| compound | symmetry | system | experimental value | functional | remark | result |
|---|---|---|---|---|---|---|
| Pb2SnSTe2 | P3m1 | at 6 GPa | - | r2SCAN meta-GGA | doubtful | shortest distance from Pb to its first shell of neighbours 2.926 Å |
| CsAlF4 | P4/mmm | - | CsAlF4 (P-62m): volume = 16.12 Å³/atom (diffraction) | PET-MAD-S 1.6 (machine-learned potential) | - | volume 15.0 Å³/atom |